formula	symmetry	case	observed	theory	volume [Å³/atom]
tetragonal WNi4	I4/m	-	volume = 11.67 Å³/atom (diffraction)	r2SCAN meta-GGA	11.4
cubic VIr	Pm-3m	-	VIr (P4/mmm): volume = 14.00 Å³/atom (diffraction)	HSE06 hybrid DFT	14.1
cubic Ba2CdIn	Fm-3m	-	-	r2SCAN+D4	37.9
tetragonal Zr4Ta4HgAu3	I4mm	-	-	SOGGA	18.8
tetragonal Y3PdAg2	P4/mmm	under 1.5 GPa	-	r2SCAN meta-GGA	22.6
RbKBaSrI6	R3	-	-	MS-PBEl	55.4
tetragonal MgAg2SnS4	P-42m	-2% isotropic strain within the (001) plane	-	SOGGA	22.7
Sc2InAl2N5	C2/m	+2% biaxial strain in the (001) plane	-	r2SCAN meta-GGA	10.7